First-principles data

InGaAlN3 (indium gallium aluminum nitride) in Cmc2_1, No. 36, +1.5% biaxial strain in the (010) plane by PBEsol => V/N 12.5 Å³/atom
CdZnS2 in R3m by PBEsol => E_f -0.70 eV atom⁻¹
HgMgS2 (mercury magnesium sulfide) in P4/mmm, No. 123 by r2SCAN => calculated electronic band gap 0.00 eV
Al2GaNP2 in P3m1, No. 156, at 3 GPa by PET-OMAD-S+D3(BJ) (machine-learned potential) => wavenumber of the lowest-lying optical phonon at the Brillouin zone centre (negative if imaginary) 72.77 cm⁻¹
WMoN2 (tungsten molybdenum nitride) in P-3m1, No. 164 by PBE => mean density of states in a window of roughly ±0.2 eV centred on EF 0.450 states/eV per atom, average Fermi velocity 7.243 10⁵ m/s
rhombohedral Sb in R-3m, +1.5% uniaxial strain along [0001], other dimensions held by PBE+SOC (remark: doubtful: the k-mesh, or the interpolation on it, may be too coarse) => mean density of states in a window of roughly ±0.2 eV centred on EF 0.064 states/eV per atom
PtS2 in P-3m1 by LDA => V/N 16.6 Å³/atom; vs expt.: volume 18.26 Å³/atom (diffraction)
CoNi3Ge2Si2 in Pm, No. 6 by PBE => mean density of states in a window of roughly ±0.2 eV centred on EF 0.326 states/eV per atom
LiAgSbNi3O8 in R3m, No. 160 by r2SCAN => mean density of states in a window of roughly ±0.4 eV centred on EF 0.332 states/eV per atom, spin polarization P close to the Fermi level 96.55 %, largest on-site spin moment 1.024 μB
rock-salt ScAs in Fm-3m by PBE => length of lattice vector a 5.488 angstrom, ρ_calc 4.817 g/cc, average nearest-neighbour interatomic distance 2.744 angstrom, d_min(As–first shell) 2.744 angstrom, longest As bond length in the first coordination shell 2.744 angstrom; vs expt.: a = 5.46 Å (NaCl type)
LiBiI4 (lithium bismuth iodide) in C2/m, No. 12 by MACE-MPA-0+D3(BJ) (machine-learned potential) => wavenumber of the lowest-lying optical phonon at the Brillouin zone centre (negative if imaginary) 36.65 cm⁻¹
GaAlP2 in R3m, -1.5% biaxial strain in the (0001) plane by GFN1-xTB (tight binding) => energy difference ΔE with respect to the unstrained lattice 3.660 meV atom⁻¹, avg. in-plane stress (+ = tension) -1.769 GPa